Task: estimate the HSE06 result for tetragonal dicesium oxide (Cs₂O) (P4₂/mnm, No. 136).
Answer: computed least direct gap 1.57 eV
Measurements on Cs2O (R-3m) find a smallest direct gap of 2.2 eV (powder, 4.2 K, optical absorption).

Task: estimate the r²SCAN+U result for tetragonal NiO₄Pt (P4₁22, No. 91) (temperature: 300, grain: 50).
Answer: lattice thermal conductivity along c at 300 K by the Boltzmann equation in r2SCAN+U 52.93 W/(m K) and share of the lattice thermal conductivity in r2SCAN+U at 300 K that is left in grains of 50 nm 23 %

Q: What does r²SCAN+U give for triclinic CrLi₂O₈W₂ (P-1, No. 2)?
A: The density is 6.85 g/cm³ and the energy above competing phases is 29 meV/atom.

Q: What does r²SCAN, from the optical spectrum give for cubic Hf₂Ir (Fd-3m, No. 227)?
A: The plasma energy of the free electrons is 1.91 eV.

Task: estimate the r²SCAN+rVV10 result for orthorhombic As₂InK₂Rb (Ibam, No. 72).
Answer: net moment 0.00 μB/atom

Q: What does MPB, on r²SCAN with the gap of HSE06 give for orthorhombic ordered Sc₀.₅Ga₀.₅N (Pna2₁, No. 33)?
A: The least pitch of two waveguides at 532 nm is 664 nm.

Task: estimate the r²SCAN+rVV10 result for Rb2Mg3Te4 (Pm).
Answer: largest longitudinal piezoelectric stress coefficient 0.25 C/m² and largest coupling of a longitudinal thickness vibration 2.4 %

Task: estimate the r²SCAN+rVV10 result for tetragonal AgCdSbSe₄ (I-4, No. 82).
Answer: net moment 0.00 μB/atom